First-principles data

formula	space group	case	lab value	functional	computed band gap [eV]
PdPt₇Si₄	I4̄2m	-	-	HSE06 hybrid DFT	0.00
TiPd₄	I4/m	on the lattice of TiCu4	-	DFT-LDA	0.00
WAlO4	C2/m	+0.5% biaxial strain in the (010) plane	-	r²SCAN-L	1.29
Hf3TiCN3	Pm-3m	on the lattice of Hf3ZrCN3	-	HSE06 hybrid DFT	0.00
wurtzite-kesterite Ag₂ZnSiS₄	-	-	band gap 3.28 eV (monoclinic, direct)	HSE06 hybrid DFT	2.96
PdCuPO	P4/nmm	-	-	HSE06 hybrid DFT	0.00
NbAuAl	P6̄m2	-	-	HISS	0.00
NaCl-type CsF	-	-	band gap 9.9 eV (rocksalt)	HSE06 hybrid DFT	7.18
CaAlSi	Cmcm	-	CaAlSi (P-6m2): band gap 0 eV (a metal, no gap)	HISS	0.00
3R-AgGaO₂	-	-	band gap 2.5 eV (3-layer polytype, powder, diffuse reflectance)	OFR2	0.71
CsAcF₄	P4/mmm	+1% uniaxial strain along [001]	-	HSE06 hybrid DFT	7.98
Tl₂SnHg₂Te₄	C2/m	-	-	HISS+SOC	0.75